Computed values

GeW (space group P2$_1$3, No. 198), (001) face, 10.0 Å thick layer
functional: r2SCAN
E$_{surf}$: 1.82 J m-2

ordered Sn$_{0.5}$Ge$_{0.5}$Se$_{0.5}$Te$_{0.5}$ (space group R3m, No. 160), Br$_\text{Se}$ center, 25% Br doping
functional: PBEsol
calculated energy gap between occupied and unoccupied states: 0.000 eV

AlO$_6$Sc$_3$ (space group R3, No. 146), neutral Sc$_\text{Al}$ center, 40-atom host supercell
functional: PBEsol
average outward movement of the atoms coordinating the defect site: 0.120 Å
maximum atomic displacement in the host lattice: 0.149 Å

BaP$_2$Zn$_2$ (space group I4/mmm, No. 139), (101) face, 3.8 Å thick layer
functional: PBEsol
CBM depth below vacuum: 3.43 eV

ordered Ga$_{0.25}$Al$_{0.75}$ (space group P2$_1$/m, No. 11), (100) face, 19.9 Å thick layer
functional: PBE
calculated energy gap: 0.00 eV

Al$_7$BN$_8$ (space group P3m1, No. 156)
functional: r2SCAN
energy relative to the composition-weighted average of AlN and BN in their P63mc forms: 113.6 meV per atom

NaYS2 (space group R-3m)
functional: r2SCAN
length of lattice vector a: 3.972 Å
lattice constant c: 19.81 Å
expt.: a = 3.96 Å (X-ray diffraction)

zinc blende indium nitride, (110) face, 14.3 Å thick layer
functional: PET-OMat-S (machine-learned potential)
E$_{surf}$: 1.31 J m-2

MoNbS$_8$W$_2$ (space group P3m1, No. 156), neutral Nb$_\text{W}$ center (site 1 of 2), 36-atom host supercell
functional: rev-vdW-DF2
remark: doubtful
density of states N(E) averaged over approximately E$_F$ ± 0.4 eV: 0.263 states/eV per atom

Na4MgTe2Cl2 (space group I4/mmm)
functional: PBE
length of lattice vector a: 5.886 Å
lattice constant c: 13.66 Å
crystal density: 3.105 g/cc
average nearest-neighbor distance: 2.793 Å
average distance between Cl and its 6 nearest neighbours: 2.908 Å

Ti2PtNiSi2 (space group P21/m), (010) surface, 3.7 Å film
functional: PBE
workfunction: 4.45 eV

Al$_2$FeMn (space group P4/mmm, No. 123)
functional: PBEsol
calculated energy gap: 0.00 eV

D023 zirconium trialuminide (space group I4/mmm, No. 139), (100) face, 8.0 Å thick layer
functional: r2SCAN
workfunction: 4.33 eV
expt.: ZrAl3 (phase not stated): work function = 3.31 eV (1400 K, approximate)

zinc blende Si$_{0.5}$Sn$_{0.5}$, neutral Sn$_\text{i}$ center, 32-atom supercell, Sn-rich conditions
functional: r2SCAN
ΔE$_f$: 3.73 eV

HfSSe (space group P2/m, No. 10), free-standing 2D crystal, 1 monolayer
functional: MS2
calculated energy gap: 0.76 eV

ordered Cd$_{0.25}$Mg$_{0.75}$O (space group Amm2, No. 38)
functional: PBE
hole effective mass (harmonic mean over directions): 1.294 m0